{"formula": "Ge1 Sr2", "sg": "Fm-3m, cubic", "case": "-1.5% uniaxial deformation along [111]", "xc": "r²SCAN", "lattice parameter a [angstrom]": 7.633, "density [g cm⁻³]": 3.703, "average nearest-neighbor distance [angstrom]": 3.271, "minimum distance from Ge to its nearest neighbors [angstrom]": 3.271, "distance from Ge to its farthest first-shell neighbor [angstrom]": 3.316, "mean ε_trans [%]": 0.435}
{"formula": "Ag1 In1 Zr2", "sg": "Pmm2, orthorhombic", "xc": "GGA-PBEsol", "lattice parameter a [angstrom]": 3.088, "lattice constant b [angstrom]": 5.013, "unit-cell edge length c [angstrom]": 5.238, "density [g cm⁻³]": 8.297, "average nearest-neighbor distance [angstrom]": 3.003}
{"formula": "Cu1 La1 Pd1 Zn1", "sg": "R3m, rhombohedral", "case": "(11-20) biaxial strain, ε = -1.2%", "xc": "r²SCAN", "lattice parameter a [angstrom]": 4.332, "unit-cell edge length c [angstrom]": 14.44, "density [g cm⁻³]": 7.854, "average nearest-neighbor distance [angstrom]": 2.641, "minimum distance from Cu to its nearest neighbors [angstrom]": 2.533, "distance from Cu to its farthest first-shell neighbor [angstrom]": 3.155}
{"formula": "CaCo2SiSb", "sg": "I4mm", "case": "+1.2% biaxial strain in the (001) plane", "xc": "r²SCAN", "lattice parameter a [angstrom]": 4.023, "unit-cell edge length c [angstrom]": 10.63, "density [g cm⁻³]": 5.942, "average nearest-neighbor distance [angstrom]": 2.469, "minimum distance from Sb to its nearest neighbors [angstrom]": 2.488, "distance from Sb to its farthest first-shell neighbor [angstrom]": 2.488}
{"formula": "anti-ThCr2Si2-type Gd2BiO2", "case": "(001) biaxial strain, ε = +2%", "xc": "GGA-PBEsol", "lattice parameter a [angstrom]": 3.948, "unit-cell edge length c [angstrom]": 13.30, "density [g cm⁻³]": 8.898, "average nearest-neighbor distance [angstrom]": 2.521, "minimum distance from Gd to its nearest neighbors [angstrom]": 2.258, "distance from Gd to its farthest first-shell neighbor [angstrom]": 2.258, "experiment": "unstrained Gd2BiO2 (I4/mmm): a = 3.918 Å (powder)"}
{"formula": "Ca1 O3 Zr1", "sg": "R-3, rhombohedral", "xc": "r²SCAN", "lattice parameter a [angstrom]": 5.580, "unit-cell edge length c [angstrom]": 15.20, "density [g cm⁻³]": 4.359, "average nearest-neighbor distance [angstrom]": 2.102, "experiment": "Ca1 O3 Zr1 (perovskite type, Pnma): density = 4.621 g/cm³ (X-ray cell volume)"}
{"formula": "O1 Sn1", "sg": "Pmn2_1, orthorhombic", "xc": "r2SCAN+rVV10", "lattice parameter a [angstrom]": 3.303, "lattice constant b [angstrom]": 5.758, "density [g cm⁻³]": 5.880, "average nearest-neighbor distance [angstrom]": 2.117, "minimum distance from O to its nearest neighbors [angstrom]": 2.117, "distance from O to its farthest first-shell neighbor [angstrom]": 2.127, "experiment": "O1 Sn1 (P4/nmm): density = 6.45 g/cm³ (given as specific gravity)"}
{"formula": "Na1 O3", "sg": "P2_1, monoclinic", "case": "+1% uniaxial deformation along [001]", "xc": "r²SCAN", "lattice parameter a [angstrom]": 4.331, "lattice constant b [angstrom]": 4.060, "unit-cell edge length c [angstrom]": 6.197, "density [g cm⁻³]": 2.271, "average nearest-neighbor distance [angstrom]": 1.599, "mean ε_trans [%]": -0.560}
{"formula": "CdSnSe2", "sg": "C2/m", "xc": "r²SCAN", "lattice parameter a [angstrom]": 5.849, "lattice constant b [angstrom]": 5.849, "unit-cell edge length c [angstrom]": 5.844, "density [g cm⁻³]": 6.464, "average nearest-neighbor distance [angstrom]": 2.922, "average bond length from Cd to its 6 closest atoms [angstrom]": 2.923}
{"formula": "Cr1 Ir1 Ta2", "sg": "P4/mmm, tetragonal", "case": "under 16 GPa pressure", "xc": "r²SCAN", "lattice parameter a [angstrom]": 3.062, "unit-cell edge length c [angstrom]": 6.192, "density [g cm⁻³]": 17.34, "average nearest-neighbor distance [angstrom]": 2.632, "minimum distance from Ta to its nearest neighbors [angstrom]": 2.602, "distance from Ta to its farthest first-shell neighbor [angstrom]": 3.306}
{"formula": "Al3 As2 P1", "sg": "Imm2, orthorhombic", "xc": "r²SCAN", "lattice parameter a [angstrom]": 3.967, "lattice constant b [angstrom]": 11.89, "unit-cell edge length c [angstrom]": 5.604, "density [g cm⁻³]": 3.288, "average nearest-neighbor distance [angstrom]": 2.401, "minimum distance from P to its nearest neighbors [angstrom]": 2.373}
{"formula": "Mn2CoZn", "sg": "P4mm", "case": "at 10 GPa", "xc": "r²SCAN", "lattice parameter a [angstrom]": 2.845, "unit-cell edge length c [angstrom]": 5.819, "density [g cm⁻³]": 8.255, "average nearest-neighbor distance [angstrom]": 2.440, "minimum distance from Co to its nearest neighbors [angstrom]": 2.376, "distance from Co to its farthest first-shell neighbor [angstrom]": 2.999}
{"formula": "ordered Cd0.75Hg0.25SnS", "sg": "Cm, monoclinic", "case": "-1% uniaxial deformation along [001]", "xc": "GGA-PBEsol", "lattice parameter a [angstrom]": 11.99, "lattice constant b [angstrom]": 7.956, "unit-cell edge length c [angstrom]": 7.155, "density [g cm⁻³]": 6.550, "average nearest-neighbor distance [angstrom]": 2.670, "minimum distance from Cd to its nearest neighbors [angstrom]": 2.685}
{"formula": "wurtzite ZnO", "sg": "P63mc", "xc": "r²SCAN", "lattice parameter a [angstrom]": 3.239, "unit-cell edge length c [angstrom]": 5.231, "density [g cm⁻³]": 5.688, "average nearest-neighbor distance [angstrom]": 1.975, "average bond length from Zn to its 4 closest atoms [angstrom]": 1.976, "experiment": "a = 3.25, c = 5.2 Å, density = 5.66 g/cm³ (hexagonal)"}
{"formula": "P2 S6 Ti1", "sg": "R3, rhombohedral", "xc": "HSE06+D3", "lattice parameter a [angstrom]": 5.989, "unit-cell edge length c [angstrom]": 19.67, "density [g cm⁻³]": 2.464, "average nearest-neighbor distance [angstrom]": 2.065, "average bond length from P to its 4 closest atoms [angstrom]": 2.052}
{"formula": "Bi1 Pt1 Te1", "sg": "Pmn2_1, orthorhombic", "xc": "r²SCAN", "lattice parameter a [angstrom]": 4.251, "lattice constant b [angstrom]": 5.563, "unit-cell edge length c [angstrom]": 6.705, "density [g cm⁻³]": 11.14, "average nearest-neighbor distance [angstrom]": 2.745, "minimum distance from Pt to its nearest neighbors [angstrom]": 2.722, "experiment": "Bi1 Pt1 Te1 (maslovite, Pa-3): density = 11.81 g/cm³"}
{"formula": "Pb3 S4 Sn1", "sg": "R-3m, rhombohedral", "case": "under 6 GPa pressure", "xc": "r²SCAN", "lattice parameter a [angstrom]": 4.075, "unit-cell edge length c [angstrom]": 39.96, "density [g cm⁻³]": 7.528, "average nearest-neighbor distance [angstrom]": 2.872, "minimum distance from Pb to its nearest neighbors [angstrom]": 2.897, "distance from Pb to its farthest first-shell neighbor [angstrom]": 2.905}
{"formula": "Zn3CdS4", "sg": "P-43m", "xc": "r²SCAN", "lattice parameter a [angstrom]": 5.511, "density [g cm⁻³]": 4.334, "average nearest-neighbor distance [angstrom]": 2.369}
{"formula": "B1 Cu2 Ga1 Te4", "sg": "I-4, tetragonal", "xc": "r²SCAN", "lattice parameter a [angstrom]": 5.844, "unit-cell edge length c [angstrom]": 11.44, "density [g cm⁻³]": 6.102, "average nearest-neighbor distance [angstrom]": 2.415, "minimum distance from Ga to its nearest neighbors [angstrom]": 2.631, "distance from Ga to its farthest first-shell neighbor [angstrom]": 2.631}
{"formula": "Cu1 Ge2 Pd1 Sc1", "sg": "I-4m2, tetragonal", "xc": "r²SCAN", "lattice parameter a [angstrom]": 3.936, "unit-cell edge length c [angstrom]": 10.60, "density [g cm⁻³]": 7.287, "average nearest-neighbor distance [angstrom]": 2.533, "minimum distance from Ge to its nearest neighbors [angstrom]": 2.367, "distance from Ge to its farthest first-shell neighbor [angstrom]": 2.454}
{"formula": "Bi2 Cs1 F7", "sg": "Cmmm, orthorhombic", "case": "+0.75% uniaxial deformation along [001]", "xc": "HSE", "lattice parameter a [angstrom]": 7.302, "lattice constant b [angstrom]": 11.95, "unit-cell edge length c [angstrom]": 4.588, "density [g cm⁻³]": 5.674, "average nearest-neighbor distance [angstrom]": 2.406, "minimum distance from F to its nearest neighbors [angstrom]": 2.298}
{"formula": "Pd1 Se1 Te1", "sg": "P2_1/c, monoclinic", "xc": "r2SCAN+rVV10", "lattice parameter a [angstrom]": 6.779, "lattice constant b [angstrom]": 6.259, "unit-cell edge length c [angstrom]": 6.411, "density [g cm⁻³]": 7.646, "average nearest-neighbor distance [angstrom]": 2.549, "angle between the a and c axes of the conventional cell [degrees]": 91.61}
{"formula": "N3 Sc2 Zr1", "sg": "Immm, orthorhombic", "case": "-1% uniaxial deformation along [010]", "xc": "r²SCAN", "lattice parameter a [angstrom]": 3.209, "lattice constant b [angstrom]": 4.471, "unit-cell edge length c [angstrom]": 9.625, "density [g cm⁻³]": 5.367, "average nearest-neighbor distance [angstrom]": 2.236, "minimum distance from N to its nearest neighbors [angstrom]": 2.236}
{"formula": "CsNdS2", "sg": "P63/mmc", "case": "at 1 GPa", "xc": "GGA-PBEsol", "lattice parameter a [angstrom]": 4.126, "unit-cell edge length c [angstrom]": 15.68, "density [g cm⁻³]": 4.901, "average nearest-neighbor distance [angstrom]": 2.952, "minimum distance from S to its nearest neighbors [angstrom]": 2.795, "distance from S to its farthest first-shell neighbor [angstrom]": 2.795, "experiment": "CsNdS2 (P63/mmc) at ambient pressure: a = 4.205 Å"}